First-principles data

[PBEsol] CuZnSn2O6 [R3]: total magnetic moment per atom = 0.10 Bohr magnetons per atom
[PBE] B2 CoFe [Pm-3m], +1.6% uniaxial strain along [001]: total magnetic moment per atom = 2.27 Bohr magnetons per atom [measured: unstrained CoFe (CuZn type, Pm-3m): saturation moment per atom 2.35 μB (0 K, ordered state)]
[PBEsol] CrFe3Si4 [#146]: total magnetic moment per atom = 0.17 Bohr magnetons per atom
[r2SCAN] Zn2Cr2MnO8 [#14]: total magnetic moment per atom = 0.54 Bohr magnetons per atom
[r2SCAN] WMoCo6 [#123]: total magnetic moment per atom = 0.27 Bohr magnetons per atom
[AM05] Mg2GeCoO4 [#160]: total magnetic moment per atom = 0.38 Bohr magnetons per atom
[PBE] Ni6GaAl [#123]: total magnetic moment per atom = 0.14 Bohr magnetons per atom
[optB88-vdW] NiPS3 [C2/m]: total magnetic moment per atom = 0.00 Bohr magnetons per atom
[r2SCAN] Co2BiNO6 [#63]: total magnetic moment per atom = 0.00 Bohr magnetons per atom
[PBEsol] Co2Ni [#8], uniaxial ε_[001] = +3%, ε⊥ = 0: total magnetic moment per atom = 1.31 Bohr magnetons per atom
[PBE+U] Sr3InFeO6 [#167]: total magnetic moment per atom = 0.00 Bohr magnetons per atom
[r2SCAN] Co8Si3Ge [#6], spins antiparallel between neighbouring (010) planes: total magnetic moment per atom = 0.01 Bohr magnetons per atom
[WC] FeNi3Si2 [#164], at p = 6 GPa: total magnetic moment per atom = 0.13 Bohr magnetons per atom
[PBE] Fe2Co3Ni3 [#115], -2% (001) biaxial strain: total magnetic moment per atom = 1.50 Bohr magnetons per atom
[r2SCAN] CaMn3Si4O12 [#204]: total magnetic moment per atom = 0.25 Bohr magnetons per atom
[WC] YRu3GaBi [P-6m2] (remark: doubtful): total magnetic moment per atom = 0.00 Bohr magnetons per atom
[revPBE] CoAuCuIn [F-43m]: total magnetic moment per atom = 0.16 Bohr magnetons per atom
[PBE] MnFeTi4O8 [#216]: total magnetic moment per atom = 0.42 Bohr magnetons per atom
[r2SCAN] Rb2AgMn3F12 [R-3m]: total magnetic moment per atom = 0.67 Bohr magnetons per atom
[PBEsol] PbFe2TiO6 [#146]: total magnetic moment per atom = 0.00 Bohr magnetons per atom
[PW91] MnCoP [#62]: total magnetic moment per atom = 0.95 Bohr magnetons per atom [measured: saturation moment per atom 1.01 μB (powder, magnetization)]
[SCAN] WMn [#166] (remark: not the ground state; doubtful): total magnetic moment per atom = 1.03 Bohr magnetons per atom
[r²SCAN+rVV10] TaVO4 [#65], lattice fixed to that of TaNbO4: total magnetic moment per atom = 0.33 Bohr magnetons per atom
[PBE] CaNi4Sn2 [#140]: total magnetic moment per atom = 0.00 Bohr magnetons per atom
[r2SCAN] MgLaTiO4 [#107]: total magnetic moment per atom = 0.14 Bohr magnetons per atom
[PBEsol] Ir2Co3Al5 [#187]: total magnetic moment per atom = 0.22 Bohr magnetons per atom
[LDA] CaCoNiAs2 [I-4m2]: total magnetic moment per atom = 0.10 Bohr magnetons per atom
[PBEsol] K3Re2OBr10 [I4/mmm]: total magnetic moment per atom = 0.19 Bohr magnetons per atom
[WC] Ru4SiPd [P-6m2]: total magnetic moment per atom = 0.26 Bohr magnetons per atom
[LDA] BiVTe4 [#10]: total magnetic moment per atom = 0.12 Bohr magnetons per atom
[PBE] Ba2Fe2OS2F2 [#139]: total magnetic moment per atom = 0.87 Bohr magnetons per atom
[r2SCAN] Nd2NiO4 [#69], at p = 10 GPa: total magnetic moment per atom = 0.00 Bohr magnetons per atom